DFT results

cesium magnesium chloride (CsMgCl<sub>3</sub>), (11-20) slab, ~7 Å thick, indexed on the ordered crystal's axes, outermost Cl replaced by I by DFT (PBE) => average nearest-neighbour interatomic distance 2.784 Å, vertical distance between the top and bottom atoms 7.957 Å, distance from a substituted site to the nearest host atom in the film 2.860 Å
vanadium oxide (VO) (I4/mmm, no. 139), Ti replacing vanadium, 1 out of 16 by DFT (PBE) => ΔE<sub>sub</sub> -1.27 eV
rutile (TiO<sub>2</sub>), neutral Ti vacancy, 24-atom host supercell by DFT (r2SCAN) => total spin moment per cell 4 μB
rutile GeO2 (P42/mnm), N substituting for O, 1 in 16 by DFT (PBE) => calculated largest energy gap near the Fermi level 0.739 eV, calculated E<sub>LUMO</sub> − E<sub>HOMO</sub> 0.739 eV [observed: undoped GeO2 (rutile, P42/mnm): band gap = 4.6 eV (single crystal, spectroscopic ellipsometry)]
NaLiGa<sub>8</sub> intermetallic (C2/m, no. 12), (010) face, 6.3-Å-thick slab by r2SCAN+D3(BJ)-ATM (remark: doubtful: it includes the strain energy of another functional's geometry) => specific surface energy 0.83 J/m²
BiBr3 (C2/m) by PET-OMat-S (machine-learned potential) (remark: doubtful: it includes the strain energy of another functional's geometry) => formation enthalpy -0.91 eV per atom [observed: BiBr3 (P21/c): formation enthalpy = -276 kJ/mol (298 K)]
Bi2SeTe2 (R3m), sheet, 1 layer by DFT (LDA) (remark: doubtful) => electron affinity 5.13 eV
Ga2TeSe (P3m1), sheet, 1 layer by PBE+D3 (remark: doubtful: it includes the strain energy of another functional's geometry) => formation enthalpy -0.40 eV per atom
SnSSe, sheet by MS2 (remark: doubtful) => ionization energy 6.52 eV
GaAl<sub>3</sub>B<sub>2</sub>N<sub>6</sub> (Cm, no. 8) by DFT (PBE) (remark: doubtful) => hole effective mass m<sub>h</sub>* harmonically averaged over directions 0.869 m_e
potassium iron arsenide (KFe<sub>2</sub>As<sub>2</sub>) (I4/mmm, no. 139), (101) face, 7.1-Å-thick slab by DFT (PBEsol) => specific surface energy 1.05 J/m²
CoCuAl intermetallic, (100) slab, thickness ~7 Å, Ti replacing the outermost Al atoms by DFT (PBE) => total magnetic moment per atom 0.13 μB/atom
InGaNSb (Cm), sheet, 1 layer by DFT (PBEsol) (remark: doubtful) => WF 4.55 eV
MnP-type NiSi, (001) face, 8.3-Å-thick slab by DFT (PBEsol) => average nearest-neighbour interatomic distance 2.254 Å, z<sub>max</sub> − z<sub>min</sub> of the slab's atomic positions 6.774 Å, minimum interatomic distance 2.216 Å
C40 TaSi<sub>2</sub>, (0001) face, 6.6-Å-thick slab by PET-MAD-S 1.6 (machine-learned potential) => specific surface energy 2.29 J/m²
HfZrS<sub>3</sub>Se (P3m1, no. 156), Br replacing S (site 1 of 3), 1 out of 12 by rSCAN (remark: doubtful: it includes the strain energy of another functional's geometry) => ΔE<sub>sub</sub> 0.50 eV
Ca<sub>3</sub>PI<sub>3</sub> (I4<sub>1</sub>32, no. 214), neutral P vacancy, 28 atoms per supercell, pure elements as reference by MACE-MPA-0 (machine-learned potential) => E<sub>form</sub> 3.97 eV
VTaC2 (P4/mmm) by SevenNet-l3i5 (machine-learned potential) (remark: without LO-TO splitting) => highest-frequency Γ mode without LO–TO splitting 674 cm⁻¹
AlB3N2P2 (Cm), (010) surface, 6.1 Å film by HSE06@PBE => calculated lowest direct bandgap 2.056 eV
CuC<sub>2</sub>N<sub>2</sub>S<sub>2</sub>, Li replacing Cu in a sheet, 1 out of 5 by RPBE (remark: doubtful: it includes the strain energy of another functional's geometry) => ΔE<sub>sub</sub> -1.79 eV
strontium tin bismuth phosphide (Sr<sub>2</sub>SnBiP<sub>2</sub>) (P4mm, no. 99) by DFT (PBE) => unit-cell edge length a 4.446 Å, c 9.105 Å, ρ<sub>calc</sub> 5.212 g/cm^3, average nearest-neighbour interatomic distance 2.709 Å, mean nearest-neighbor distance d<sub>NN</sub>(Bi) 2.577 Å
Pb2CdS2Se (P3m1), neutral S-on-Se antisite, 24-atom cell, from the pure elements by PET-OMAD-S (machine-learned potential) => E<sub>form</sub> -0.05 eV
In2GaAl2As5 (R3m) by PET-OMat-S (machine-learned potential) => stiffness matrix element C44 28.09 GPa
Ni2GeSi (P21/m) by PET-OMat-S (machine-learned potential) => arithmetic mean of the Voigt and Reuss shear moduli 55.43 GPa, Young's modulus E in the Hill approximation 147.6 GPa